Simulation summary

PBE0 predicts that cubic RbBH4 (F-43m) has an elastic stiffness coefficient c33 of 28.6 GPa, an elastic stiffness coefficient c44 of 5.6 GPa and an elastic stiffness coefficient c66 of 5.6 GPa.
HSE06 hybrid DFT gives B2 YRh (Pm-3m) a net magnetization of 0.00 μB per atom.
In the lab, Au2Er (I4/mmm) shows a = 3.665, c = 8.932 Å (CaC2 type). vdW-DF2 gives Au2Er (I4/mmm) a lattice parameter a of 3.853 Å and a lattice constant c of 9.277 Å.
AM05 predicts that C15 Al2Ce has an elastic stiffness coefficient c33 of 173 GPa, an elastic stiffness coefficient c44 of 43.3 GPa and an elastic stiffness coefficient c66 of 43.3 GPa.
G0W0 from PBE predicts that Na2CdGe2Se6 (Cc) (on the r2SCAN+rVV10 structure) has a theoretical Eg^dir of 2.70 eV.
PBE0 predicts that Ni2ZrAl (Fm-3m) has a ΔHf of -0.63 eV atom⁻¹.
Experiment gives MnBr2 (P-3m1) a = 3.868 Å (CdI2 type). PBE+D3 predicts that MnBr2 (P-3m1) (remark: D3 may have made this false) has a lattice parameter a of 3.805 Å and a lattice constant c of 6.215 Å.
Experiment gives MgB2 (P6/mmm) a volume of 9.68 Å³/atom (diffraction). optB86b-vdW gives AlB2-type MgB2 (P6/mmm) an atomic volume of 9.6 Å³ per atom.
In the lab, CuNd2BaO5 (P4/mbm) shows a volume of 14.49 Å³/atom (diffraction). DFT (PBE) gives brown phase CuNd2BaO5 an atomic volume of 14.9 Å³ per atom.
As measured, Ga2ZnO4 (Fd-3m) has a highest zone-centre phonon of 706 cm⁻¹ (powder, Raman). rev-vdW-DF2 gives spinel Ga2ZnO4 (Fd-3m) (remark: without LO-TO splitting) an ω_max(Γ) of 673 cm⁻¹.
DFT (PBE) gives Pb2V3O18Se5 (Pnma) (remark: in its own antiferromagnetic order) a net magnetization of 0.00 μB per atom.
Experiment gives MgCO3 (R-3c) a formation enthalpy of -1096 kJ/mol (trigonal). MACE-MPA-0 (a learned potential that was trained on PBE), at its own relaxed structure and not DFT's predicts that magnesite (MgCO3) has a ΔHf of -1.98 eV atom⁻¹.